Computed values

vdW-DF-C09 predicts that monoclinic BaMnAsCl (space group Cm) (biaxial ε∥ = +2.4%, (001) plane) has a maximum local spin moment of 4.186 μ_B, an elastic strain energy of 6.956 meV per atom and a half-trace of the in-plane stress tensor (compression negative) of 1.624 GPa.
r²SCAN+rVV10 gives orthorhombic InCrO₃ (space group Pna2₁) a maximum local spin moment of 2.880 μ_B. Experimentally, InCrO3 (Pnma) has an ordered moment of 2.5 μB (for Cr, 1.5 K, neutron powder diffraction).